Simulation summary

With r2SCAN meta-GGA, we obtain for ZnNi$_6$Mn [P$\bar{6}$m2] a net magnetic moment μ of 0.89 μB per atom.

With r2SCAN+D3(BJ), we obtain for Sn$_2$TaZrS$_8$ [P2/m] a V/N of 22.5 A^3/atom.

Calculations on In$_3$Os [P4$_2$/mnm] with r2SCAN+rVV10 yield a formation energy of -0.05 eV/atom.

With DFT-LDA, we obtain for CoPd [Pmma] (+3% biaxial strain in the (001) plane, other dimensions held) a net magnetic moment μ of 1.11 μB per atom. As measured, unstrained CoPd (alloy, Fm-3m) has a saturation moment per atom of 1.165 μB (magnetic induction).

With PBEsol+SOC, we obtain for Cu$_2$Rh$_3$Ba [P6/mmm] a computed band gap of 0.00 eV.

Calculations on La2Au2AlInGa4 [Pmm2] with GGA-PBEsol yield an incompressibility of 88 GPa.

With SOGGA, we obtain for TiIr$_4$Ta$_3$ [P4/mmm] a formation energy of -0.65 eV/atom.

With r2SCAN meta-GGA, we obtain for Hf$_2$NbCr$_3$N$_6$ [P3m1] a formation energy of -1.24 eV/atom.

Calculations on ZrPo [P63/mmc] (+1.5% uniaxial strain along [1-100]) with r2SCAN meta-GGA (remark: doubtful) yield an average v$_F$ of 3.472 10⁵ m/s.

With OFR2, we obtain for ScB$_3$N$_4$ [P$\bar{4}$3m] (P-43m order) a median energy of optical transitions of 8.200 eV.

Calculations on Sn$_4$C$_3$O [R$\bar{3}$m] with HSE06 hybrid DFT yield a formation energy of 0.84 eV/atom.

With r2SCAN+rVV10, we obtain for Ga$_2$AgPSe$_2$ [I$\bar{4}$m2] an electron effective mass m* of 0.10 m_0.

Calculations on AlPt$_2$Ca [P4/mmm] with WC (remark: doubtful) yield an average v$_F$ of 4.564 10⁵ m/s.

Calculations on Rn [Im$\bar{3}$m] with BEEF-vdW yield a ΔE vs. FCC of 6.74 meV per atom.

With r2SCAN+rVV10, we obtain for Pt$_2$HfSe$_5$Te [Cm] a ρ$_{calc}$ of 8.259 g/cm3, a mean NN distance of 2.545 Å, a unit cell dimension a of 6.378 Å, a unit-cell edge length b of 11.07 Å, a cell length c of 6.532 Å and a cell angle beta (conventional cell) of 107.9 deg.

With MACE-MPA-0 (machine-learned potential), we obtain for AgCuLa$_2$Ba$_2$O$_8$ [Amm2] a V/N of 15.3 A^3/atom.

With BEEF-vdW, we obtain for VMo$_2$TiTe$_8$ [Pmm2] a net magnetic moment μ of 0.06 μB per atom.

Calculations on Bi$_4$Ag$_2$Au [C2/m] with GGA-PBEsol yield an electronic density of states near the Fermi level (within about 0.2 eV) of 0.397 states/eV per atom, a G$_{Hill}$ of 13.74 GPa, an aggregate Young's modulus Y (VRH) of 38.75 GPa, a ν$_H$ of 0.410, an aggregate compressional wave velocity V$_P$ of 2.779 km/s and a S-wave velocity of the polycrystalline material of 1.087 km/s.

Calculations on C$_8$H$_{18}$N$_4$O$_6$ [P2$_1$/c] (at 1 GPa) with rVV10 (remark: doubtful) yield an electron effective mass m* of 4.09 m_0.

With r2SCAN meta-GGA, we obtain for VSb3N5 [Cm] a mean bond length between the Sb site and its 6 nearest neighbours of 2.570 Å.

With PBEsol+D3, we obtain for a sheet of Sb2S3 an E$_{vac}$ − E$_{CBM}$ of 4.26 eV.

With r2SCAN meta-GGA, we obtain for Pd$_6$TiSc [P4/mmm] a formation energy of -0.78 eV/atom.

With GGA-PBEsol, we obtain for ordered SnS$_{0.4}$Se$_{0.6}$ [I4/mmm] a V/N of 25.3 A^3/atom.

Calculations on ordered Sn$_{0.8}$Ge$_{0.2}$S$_{0.8}$Se$_{1.2}$ [P3m1] (+3.6% uniaxial strain along [0001], other dimensions held) with rev-vdW-DF2 yield a strain energy of 2.112 meV per atom and a uniaxial normal stress (compression negative) of 0.812 GPa.

Calculations on TiPt [R$\bar{3}$m] with RPA@r2SCAN (remark: doubtful: it includes the strain energy of another functional's geometry) yield a ΔE relative to P213 of 246.7 meV per atom.

Calculations on WHfO$_4$ [I$\bar{4}$m2] with SevenNet-0 (machine-learned potential) (remark: doubtful: it relaxed to a cell whose proportions differ from the given one's by over 8%; without LO-TO splitting) yield a highest phonon wavenumber at q = 0 (without LO–TO splitting) of 446 cm^-1.

Calculations on tetradymite-type Sb2SeTe2 [R-3m] with HSE06+D3 yield a computed smallest valence-to-conduction band gap at the same k-point of 0.270 eV. In the lab, it shows a band gap of 0.34 eV (296 K, optical transmission).

With GGA-PBEsol, we obtain for Rb2CaSe2O8 [R-3m] (on the lattice of Rb2PbSe2O8) an elastic tensor component C$_{33}$ of 54.43 GPa, an elastic tensor component C$_{44}$ of 14.17 GPa, a ν$_H$ of 0.293, an aggregate compressional wave velocity V$_P$ of 3.588 km/s, a S-wave velocity of the polycrystalline material of 1.940 km/s and a Debye temperature derived from elastic moduli of 254.7 K.

With AM05, we obtain for Cd$_2$SiTe$_4$ [I$\bar{4}$2m] an elastic tensor component C$_{33}$ of 29.30 GPa, an elastic tensor component C$_{44}$ of 18.84 GPa, a ν$_H$ of 0.274, an aggregate compressional wave velocity V$_P$ of 2.721 km/s, a S-wave velocity of the polycrystalline material of 1.518 km/s and a Debye temperature derived from elastic moduli of 155.2 K.

With SCAN, we obtain for CuSe [I4/m] a computed band gap of 0.00 eV.

Calculations on KO [Cmce] (-1.5% uniaxial strain along [100]) with WC yield a computed smallest valence-to-conduction band gap at the same k-point of 2.550 eV.

With TM, we obtain for Al$_2$Ge$_3$ [Fmmm] (remark: doubtful: it includes the strain energy of another functional's geometry) a formation energy of 0.15 eV/atom.